Computed values

MnZn in Pm-3m was studied in PBE, where its volume equals 13.5 Å³/atom. As measured, it has a volume of 14.47 Å³/atom (diffraction).

Within PBEsol, B1 CsI is found to have a volume of 55.8 Å³/atom. Experimentally, CsI (Pm-3m) has a volume of 47.62 Å³/atom (diffraction).

Within PBEsol, Au3InSn4 in P-3m1 (under biaxial strain of -1.5% in the (11-20) plane) is found to have a volume of 23.9 Å³/atom.

Within SevenNet-0 (machine-learned potential), In3Al2BAs6 in Cm is found to have a volume of 24.4 Å³/atom.

Within PBE, FeSi-type CoGe is found to have a volume of 12.5 Å³/atom.

Within MACE-MPA-0 (machine-learned potential), B3Sb2As in Imm2 (under biaxial strain of +1.5% in the (001) plane) is found to have a volume of 17.0 Å³/atom.

Within PBEsol, PdNiAgIn2 in P3m1 (under biaxial strain of +1.5% in the (0001) plane) is found to have a volume of 18.1 Å³/atom.

Within GFN1-xTB (tight binding), B6N5As in Cm (at 8 GPa) is found to have a volume of 7.0 Å³/atom.